[r2SCAN+rVV10] PoOBr2 [#63]: computed least direct gap = 0.30 eV
[r2SCAN meta-GGA] CaMgSi (calcium magnesium silicide) [#129]: computed least direct gap = 0.27 eV; vs experiment: CaMgSi (Pnma): band gap = 0.26 eV (photoemission)
[r2SCAN+rVV10] LaTaO2F4 [P63/m]: computed least direct gap = 4.59 eV
[HSE06 hybrid DFT] PbTi2SnO6 [P4mm]: computed least direct gap = 3.07 eV
[HSE06 hybrid DFT] K2HfCl6 (potassium hexachlorohafnate) [#87]: computed least direct gap = 5.54 eV
[HSE06 hybrid DFT] RuNbSb half-Heusler: computed least direct gap = 2.32 eV
[r2SCAN meta-GGA] LiSi8BO18 [#1]: computed least direct gap = 5.55 eV
[HSE06 hybrid DFT] Ag2ZrBr6 [R-3]: computed least direct gap = 3.03 eV
[r2SCAN meta-GGA] LiCaGaF6 [P-31c]: computed least direct gap = 7.73 eV
[HSE06 hybrid DFT] Mg2PoTe [#122]: computed least direct gap = 2.53 eV
[HSE06 hybrid DFT] BaPb(BO3)2 [R-3]: computed least direct gap = 4.17 eV
[HSE06 hybrid DFT] Li2RaBaH6 [P4/mmm]: computed least direct gap = 3.84 eV
[HSE06 hybrid DFT] PtO2N2Cl6 [P21/c]: computed least direct gap = 2.69 eV
[HSE06 hybrid DFT] ZnO (zinc(II) oxide) [#186]: computed least direct gap = 2.44 eV, density = 5.66 g/cm³, energy above competing phases = 6 meV/atom; vs experiment: ZnO (wurtzite, P63mc): band gap = 3.2 eV; ZnO (zincite, P63mc): density = 5.606 g/cm³
[DFT (PBEsol)] CaAl4O7 (CA2) [#15]: computed least direct gap = 4.09 eV
[HSE06 hybrid DFT] Tl3TaS4 (thallium tantalum sulfide) [#217]: computed least direct gap = 3.27 eV; vs experiment: optical gap = 2.6 eV (optical transmittance edge)